[PBEsol] MgO (P42/mnm), +2% strain applied along the [001] axis: unit-cell edge length a = 5.455 angstrom, length of lattice vector c = 3.340 angstrom, crystallographic density Dx = 2.693 g/cm³, mean nearest-neighbor separation = 1.961 angstrom, minimum first-shell coordination distance d_min of Mg = 1.961 angstrom, longest Mg–X distance (X = first-shell neighbor) = 2.001 angstrom; vs measured: unstrained MgO (magnesia, Fm-3m): density = 3.58 g/cm³
[PBEsol] NiPtZr2 (P4/mmm): average DOS within approximately ±0.2 eV of the Fermi level = 1.106 states/eV per atom, average vF = 4.002 10⁵ m/s
[r2SCAN] Nb3Co3SnGeSi2 (Pm): cell volume per atom = 15 A^3/atom
[WC] NbTaCs2O6 (Pmm2): cell volume per atom = 18 A^3/atom
[PBE] CrPTe4, two-dimensional (2D) nanosheet: work function φ = 4.8 eV
[PBE] SnTiSr2O6 (P4/mcc): cell volume per atom = 13 A^3/atom
[PBE+D3(BJ)] ordered In0.75Ga0.25Se (P3m1): cell volume per atom = 28 A^3/atom
[PET-OMat-S (machine-learned potential)] Pt3PdCo3 (R3): minimum optical phonon frequency ω_min at the Γ point (imaginary modes negative) = 97.87 cm^-1
[r2SCAN] AuIn2Sn2Sb (R3m), +2.4% biaxial strain in the (0001) plane, other dimensions held: calculated energy band gap = 0.0 eV
[LAK] Sn4PbGe3 (Pm), +0.75% shear strain between [010] and [001]: average DOS within approximately ±0.2 eV of the Fermi level = 0.049 states/eV per atom
[PBE] Zn3Cd2Mg2O7 (R3m): cell volume per atom = 14 A^3/atom
[PET-OMAD-S+D3(BJ) (machine-learned potential)] ordered GaSe0.75S0.25 (P3m1): cell volume per atom = 22 A^3/atom
[PBE] RuCoPtSi6 (Cmcm): cell volume per atom = 15 A^3/atom
[PBEsol] SrTi2GeO6 (P4/mmm): GH = 95.90 GPa, Hill-averaged Young's modulus = 246.5 GPa, elastic stiffness constant C11 = 335.4 GPa, elastic stiffness constant C12 = 123.1 GPa, elastic stiffness constant C13 = 114.2 GPa
[PBE] YZn5 (P6/mmm): cell volume per atom = 17 A^3/atom; vs measured: volume = 17.00 Å³/atom (diffraction)
[LDA] SnCu4Mg (F-43m) (remark: doubtful): average DOS within approximately ±0.2 eV of the Fermi level = 0.148 states/eV per atom